Computed values

r2SCAN meta-GGA predicts that Zr₈Fe₃Ni (P422) has a ρ of 7.101 g cm⁻³, a mean nearest-neighbor separation of 2.688 Å, a cell parameter a of 6.274 Å, a lattice parameter c of 5.681 Å, a mean Ni–neighbor distance (10 nearest neighbors) of 2.759 Å and a mean Fe–neighbor distance (10 nearest neighbors) of 2.727 Å.
rVV10 predicts that HgGaBr₄ (P-1) (at 1.5 GPa) has a theoretical minimum direct band gap of 2.091 eV.
TPSS gives V₄InGeN₂ (P-6m2) (remark: doubtful: it includes the strain energy of another functional's geometry) a formation energy of -0.70 eV/atom.
PET-OMAD-S (machine-learned potential) gives MgCd₃Se₄ (P-43m) (remark: without LO-TO splitting) a highest optical phonon frequency at Γ of 270 cm-1.
r2SCAN+D3(BJ) predicts that NbBSe (R-3m) has a density of states within about 0.2 eV of the Fermi energy of 0.206 states/eV per atom.
BEEF-vdW predicts that Ba2Ir2CoRhB4 (C222) has a formation energy of -0.42 eV/atom.
r2SCAN meta-GGA predicts that PdPtAuCu₂ (Cm) (at 2.5 GPa) has a density of states within about 0.2 eV of the Fermi energy of 0.388 states/eV per atom.
HSE06 hybrid DFT gives CuHg3Al8 (Pm-3m) a volume of 19.0 Å^3/atom.
PET-OMat-S (machine-learned potential) predicts that Ca₂CuPtN (P4/mmm) has a GH of 44.65 GPa, a modulus of elasticity (Hill average) of 113.1 GPa, a second-order elastic constant C11 of 137.7 GPa, a second-order elastic constant C12 of 36.64 GPa, a second-order elastic constant C13 of 42.53 GPa and a second-order elastic constant C33 of 225.5 GPa.
r2SCAN+D4 predicts that LaBiAl₂O₆ (R3) (+3% biaxial strain parallel to (0001)) has a volume of 11.4 Å^3/atom.
DFT (PBEsol) predicts that Ca₅VO₆ (C2/m) (+2% axial strain along [010] at fixed cross-section) (remark: not the ground state) has a magnetic moment per atom of 0.25 μB per atom.
HSE06 hybrid DFT gives Fe₂CrCSn (P4/mmm) (ε_[001] = -1.5%, uniaxial) a magnetic moment per atom of 1.88 μB per atom.
OFR2 predicts that ZrTiN2 (P4/mmm) has a density of states within about 0.2 eV of the Fermi energy of 0.423 states/eV per atom, a mean Fermi velocity ⟨vF⟩ of 7.130 10⁵ m/s and a total-energy difference E − E_P-6m2 of -49.72 meV per atom.
DFT (PBEsol) gives cesium hexafluoroiodate(V) (CsIF₆) (R-3) (+1% biaxial strain parallel to (10-10)) (remark: without LO-TO splitting) a highest optical phonon frequency at Γ of 556 cm-1.
HSE06 hybrid DFT predicts that Cu2ZnSiSeSTe2 (Cm) has a mean S–neighbor distance (4 nearest neighbors) of 2.317 Å and a mean Se–neighbor distance (4 nearest neighbors) of 2.457 Å.
DFT (PBEsol) predicts that GaB₂NAs₂ (P3m1) (at 3 GPa) has a volume of 12.8 Å^3/atom.
DFT-LDA gives YGa3N4 (Pmm2) a volume of 12.6 Å^3/atom.
MS0 gives Ta₃Mo₂WB₆ (C2) a volume of 10.6 Å^3/atom.
MACE-MPA-0 (machine-learned potential) gives LiAgPb2Br6 (R3) a compression modulus of 21 GPa.
vdW-DF3-opt2 predicts that Pd₅AlGe (P4/mmm) (remark: doubtful: it includes the strain energy of another functional's geometry) has a formation energy of -0.57 eV/atom.
TASK predicts that PtGe₄S₂Se₃ (R3m) has a density of states within about 0.2 eV of the Fermi energy of 0.366 states/eV per atom.
PET-OMat-S (machine-learned potential) gives WMoTaC₃ (P-6) a formation energy of -0.23 eV/atom.
r2SCAN meta-GGA predicts that CrPdFe₄ (F-43m) has a formation energy of 0.24 eV/atom.
Tersoff (force field) predicts that Si (P21/m) has a volume of 20.8 Å^3/atom. Measurements on Si (Fd-3m) find a volume of 20.02 Å³/atom (298 K, diffraction).